{"formula": "Si", "sg": "I-43m", "xc": "optB86b-vdW", "volume [Å³ per atom]": 22.3, "measured": "Si (Fd-3m): volume 20.02 Å³/atom (300 K, diffraction)"}
{"formula": "zinc-blende gallium(III) phosphide", "sg": "F-43m", "xc": "PET-OMAD-S+D3(BJ) (machine-learned potential)", "volume [Å³ per atom]": 19.5, "measured": "volume 20.24 Å³/atom (diffraction)"}
{"formula": "tripotassium arsenide", "sg": "P6_3/mmc", "xc": "DFT-LDA", "volume [Å³ per atom]": 34.1, "measured": "volume 36.99 Å³/atom (diffraction)"}
{"formula": "Mg6O7Zn", "sg": "R-3m", "case": "-1.5% equibiaxial strain in (10-10)", "xc": "GGA-PBEsol", "volume [Å³ per atom]": 9.2}